First-principles data

Calculations on Sr3Zr2O7 (Cmc21) with r²SCAN yield a shear elastic modulus of 67 GPa and a modulus of elasticity of 173 GPa.
Calculations on antiperovskite potassium auride oxide with r²SCAN yield a cell volume per atom of 28.5 Å^3/atom. Measurements on it find a volume of 28.78 Å³/atom (diffraction).
Calculations on orthorhombic Ag2GeTeS2 (Imm2) with Meep, on r2SCAN+rVV10 with the gap of HSE06 yield a metalens zone efficiency at 532 nm of 13.9 %.
Calculations on SiTeS (P21/c) with strained cells' levels (r2SCAN, without spin-orbit coupling) yield a hole deformation potential of 0.6 eV.
Calculations on hexagonal Y3AlN2 (P63/mmc) with r²SCAN yield a shear elastic modulus of 74 GPa and a modulus of elasticity of 181 GPa.
With r²SCAN, we obtain for monoclinic CuPO4 (C2/c) an electronic part of the relative permittivity at the r²SCAN level of 5.57.
With r2SCAN+rVV10, we obtain for tetragonal Mg3AsN (I4/mcm) (spin polarization neglected) a heat of formation of -0.92 eV atom⁻¹.
Calculations on tetragonal ZrIn (P4/mmm) with r2SCAN+rVV10 yield a heat of formation of -0.45 eV atom⁻¹.